Calculated properties

## Zr3TiSe8 [Cm]
MACE-MPA-0 (machine-learned potential) results
cell volume per atom: 23.4 Å³ per atom

## Na [Im-3m], biaxial ε∥ = -1.5%, (111) plane
DFT-PBEsol results
remark: doubtful: the k-mesh, or the interpolation on it, may be too coarse
cell volume per atom: 35.7 Å³ per atom
measured: unstrained Na (Im-3m): volume 37.98 Å³/atom (78 K, diffraction)

## ScMo5 [P4/mmm]
PET-MAD-S 1.6 (machine-learned potential) results
cell volume per atom: 16.6 Å³ per atom

## S1 Sn3 Te5 [P3m1]
vdW-DF results
cell volume per atom: 33.0 Å³ per atom

## Cd1 Co2 P2 [I4/mmm]
DFT-PBEsol results
cell volume per atom: 13.0 Å³ per atom

## La7Al [Fm-3m]
mBEEF results
cell volume per atom: 32.2 Å³ per atom

## Zn2ZrO4 [Imma]
DFT (LDA) results
cell volume per atom: 11.4 Å³ per atom

## Zn2Ge2Bi3As [C2]
PET-OMAD-S (machine-learned potential) results
cell volume per atom: 28.7 Å³ per atom

## Ca1 Cu1 Ir1 Zn1 [R3m]
MACE-MPA-0 (machine-learned potential) results
cell volume per atom: 20.1 Å³ per atom

## Si1 Te2 [I-42d]
DFT-r2SCAN results
cell volume per atom: 34.6 Å³ per atom

## Ca2 N4 Sn1 Zr1 [P2/m]
vdW-DF-cx results
cell volume per atom: 13.1 Å³ per atom

## Bi4 Ge1 Mg2 Si1 [I-4]
DFT-HSE06 results
cell volume per atom: 33.5 Å³ per atom

## Al4 N3 P1 [Cm]
PET-MAD-S 1.6+D3(BJ) (machine-learned potential) results
cell volume per atom: 12.4 Å³ per atom

## O12 Sc5 W1 Y1 [P1]
DFT-r2SCAN results
cell volume per atom: 11.7 Å³ per atom

## Cd1 S1 [P3_121]
DFT-PBEsol results
remark: doubtful: the cell may not be fully relaxed
cell volume per atom: 22.0 Å³ per atom
measured: Cd1 S1 (F-43m): volume 24.81 Å³/atom (diffraction)

## Co1 In5 Lu1 [P4/mmm]
DFT-HSE06 results
cell volume per atom: 21.6 Å³ per atom